Calculated properties

Formula & Space group & System & Theory & Remark & Result & experiment \\
\hline
VTiN2 & R-3m & 2 + 2 superlattice & r²SCAN & - & density 5.796 g/cc; avg. NN distance r_NN 2.074 Å; unit-cell edge length a 2.956 Å; c-axis length 28.81 Å; Ti–neighbour distance averaged over the 6 closest atoms 2.103 Å; V–neighbour distance averaged over the 6 closest atoms 2.071 Å & - \\
Zr2Fe7 & C2/m & - & GGA-PBEsol & - & average DOS within approximately ±0.4 eV of the Fermi level 1.065 states/eV per atom; degree of spin polarisation around E_F -21.50 %; maximum atom-resolved spin moment 2.129 μ_B & - \\
InLu3C & Pm-3m & - & AM05 & doubtful: the average over energy may be far from the value at the Fermi level itself, and can even change the other way & average DOS within approximately ±0.4 eV of the Fermi level 0.299 states/eV per atom & - \\
CdAgNaSeS & P3m1 & 3 + 3 superlattice & HSE & - & cell volume per atom 23 A^3/atom & - \\
BiRu2Sb & P21/c & 2 + 2 superlattice & GGA-PBEsol & - & average DOS within approximately ±0.4 eV of the Fermi level 0.843 states/eV per atom & - \\
Co2SiGe & C2/m & 2 + 2 superlattice & r²SCAN & - & Ge–neighbour distance averaged over the 6 closest atoms 2.367 Å; Si–neighbour distance averaged over the 6 closest atoms 2.390 Å & - \\
CrFeIr2 & P2/m & 2 + 2 superlattice & SevenNet-0 (machine-learned potential) & - & formation enthalpy -0.2 eV atom⁻¹ & - \\
NbTiC & P3m1 & 1 + 1 superlattice & HSE & - & calculated electronic band gap 0.0 eV & - \\
AuPd3NiFe & Pmma & 2 + 2 superlattice & PET-OMat-S (machine-learned potential) & - & modulus of rigidity (Hill average) 53.54 GPa; Hill-averaged Young's modulus 143.0 GPa; ν_VRH 0.336; v_L (polycrystal) 4.253 km s⁻¹; shear sound speed (polycrystalline) 2.116 km s⁻¹; Debye temperature Θ_D from the average sound velocity 289.2 K & - \\
Hf8VMo & P21/m & 2 + 2 superlattice & GGA-PBEsol & - & cell volume per atom 20 A^3/atom & - \\
Ga2Ni3Ta & P4/mmm & - & vdW-DF & - & average DOS within approximately ±0.4 eV of the Fermi level 0.674 states/eV per atom & - \\
BiHfTe & - & two-dimensional (2D) nanosheet, two layers, parallel, Te over Hf & r2SCAN+D3(BJ) & - & unit-cell edge length a 3.744 Å; avg. NN distance r_NN 2.906 Å; height difference Δz between the highest and lowest atoms 11.53 Å; vertical separation of the two layer centers 7.525 Å & - \\
IrAgCo6Ta2Nb2 & R3m & 2 + 2 superlattice & GGA-PBEsol & - & formation enthalpy -0.1 eV atom⁻¹ & - \\
NbTaMg2Ca2N6 & P1 & 2 + 2 superlattice & GGA-PBEsol & - & average electron effective mass 0.57 m_e & - \\
WMoBC2 & Imm2 & 3 + 3 superlattice & r²SCAN & - & average DOS within approximately ±0.4 eV of the Fermi level 0.427 states/eV per atom & - \\
Cu4Ge2Se3S3 & Pmm2 & 1 + 1 superlattice & r²SCAN & - & Se–neighbour distance averaged over the 4 closest atoms 2.412 Å & - \\
K4Sn2Ge2As2SbP & Cm & 1 + 1 superlattice & LAK & - & m_h* (harmonic average over directions) 0.415 m_e & - \\
MnLi2Br2Cl2 & Cmmm & 1 + 1 superlattice & r²SCAN & doubtful & average electron effective mass 1.96 m_e & - \\
Hg5ZnS2Te4 & P3m1 & - & HSE & - & calculated electronic band gap 0.0 eV & - \\
BiInAsP & P3m1 & 3 + 3 superlattice & r²SCAN & - & average DOS within approximately ±0.4 eV of the Fermi level 0.380 states/eV per atom & - \\
YScAu2Cd2 & P4mm & 4 + 4 superlattice & GGA-PBEsol & - & cell volume per atom 20 A^3/atom & - \\
NiPdFe3Mn & Pm & - & r²SCAN & doubtful: it includes the strain energy of another functional's geometry & formation enthalpy 0.1 eV atom⁻¹ & - \\
Au3Ag3In2Sb2 & Pmm2 & 1 + 1 superlattice & PET-OMAD-S (machine-learned potential) & doubtful: it relaxed to a cell whose proportions differ from the given one's by over 8% & cell volume per atom 20 A^3/atom & - \\
NiTe & - & two-dimensional (2D) nanosheet & r²SCAN & doubtful: it includes the strain energy of another functional's geometry & formation enthalpy -0.1 eV atom⁻¹ & - \\
W3Mo3Si2 & R32 & 1 + 1 superlattice & HSE & - & formation enthalpy -0.2 eV atom⁻¹ & - \\
LaYCd6 & P4/mmm & 1 + 1 superlattice & GGA-PBEsol & - & Debye temperature Θ_D from the average sound velocity 204.6 K & - \\
TlF & Cmcm & - & DFT-LDA & - & cell volume per atom 20 A^3/atom & TlF (Pma2): volume = 20.52 Å³/atom (diffraction) \\
InCo2S2 & I4/mmm & - & DFT-LDA & - & net magnetic moment μ 0.3 μ_B/atom & - \\
Nb3Ta2Mo2 & R-3m & - & GGA-PBEsol & - & formation enthalpy -0.1 eV atom⁻¹ & - \\
AuSrSi & P-6m2 & - & SevenNet-l3i5 (machine-learned potential) & - & modulus of rigidity (Hill average) 21.12 GPa; Hill-averaged Young's modulus 56.65 GPa; c11 108.6 GPa; c12 68.84 GPa; c13 38.94 GPa; c33 63.42 GPa & - \\
SnAuBa & Pnma & - & r2SCAN+SOC & - & average DOS within approximately ±0.4 eV of the Fermi level 0.558 states/eV per atom & - \\
NbTaBa2O6 & Pmma & 2 + 2 superlattice & GGA-PBEsol & - & formation enthalpy -3.0 eV atom⁻¹ & - \\